When the lithium manganese copper phosphide Li2Mn3CuP3 in P4/nmm is calculated with r2SCAN, the largest site-resolved magnetic moment is 3.79 μ_B, the saturation magnetisation μ_0M_s is 0.00 T and the lowest energy among non-FM spin configurations, referenced to FM is -497 meV per magnetic atom. When the potassium zinc germanide KZnGe in P63/mmc is calculated with r2SCAN, the cell volume per atom is 28 Å^3/atom. When the magnesium vanadium oxide MgVO3 in P-1 is calculated with PBE, the cell volume per atom is 10 Å^3/atom. In experiments on MgVO3 (Cmmm), the volume is 13.88 Å³/atom (diffraction). When the manganese technetium bromide MnTcBr6 in P312 is calculated with r2SCAN+U, the magnetization M is 0.0 μB/atom. We ran r2SCAN on the potassium iron sulfide KFe2S2 in I4/mmm and found that its largest site-resolved magnetic moment is 2.97 μ_B and its saturation magnetisation μ_0M_s is 0.00 T. When the cadmium iron fluoride CdFeF6 in P-31c is calculated with r2SCAN+U, the ΔHf is -2.2 eV atom⁻¹. We ran r2SCAN on Mn4Au intermetallic in I4/mmm and found that its cell volume per atom is 15 Å^3/atom. We ran r2SCAN on the ruthenium rhodium boride Ru3Rh4B3 in P63mc and found that its theoretical density is 10.83 g/cm³, its signed distance to the hull of all other phases (positive above) is 93 meV atom⁻¹, its cohesive energy Ec is 6.11 eV atom⁻¹ and its Fermi-level density of states is 1.09 per eV per atom. We ran r2SCAN+U on MnV(BO3)2 in P-1 and found that its cell volume per atom is 9 Å^3/atom. When LiNi2Al3 in P-3m1 is calculated with PBE, the computed energy band gap is 0.0 eV. We ran r2SCAN on LaZn in Cmcm and found that its largest site-resolved magnetic moment is 0.12 μ_B, its saturation magnetisation μ_0M_s is 0.06 T, its magnitude of the spin polarisation of the Fermi-level density of states is 3 % and its lowest energy among non-FM spin configurations, referenced to FM is 2 meV per magnetic atom. We ran a fit to the RPA's screening (on r2SCAN's bands) on S2O7I3Cl3 in P1 and found that its screening parameter μ is 1.20 Å⁻¹. When Ag3BCl6 in C2/m is calculated with r2SCAN, the cell volume per atom is 25 Å^3/atom. We ran r2SCAN+rVV10 on Sr3MnTe4 in R-3m and found that its magnetization M is 0.0 μB/atom. When Li2EuNbO2N2 in Fmm2 is calculated with the Hubbard-I limit (on PBEsol, with multiplets scaled to measurement), the ΔCT (occupied bands → 4f states) is 2.3 eV and the lanthanide valence in the Hubbard-I approximation is 3. When CsCl-type CaHg is calculated with PBE, the theoretical density is 7.29 g/cm³, the signed distance to the hull of all other phases (positive above) is -87 meV atom⁻¹, the cohesive energy Ec is 1.61 eV atom⁻¹ and the Fermi-level density of states is 0.60 per eV per atom.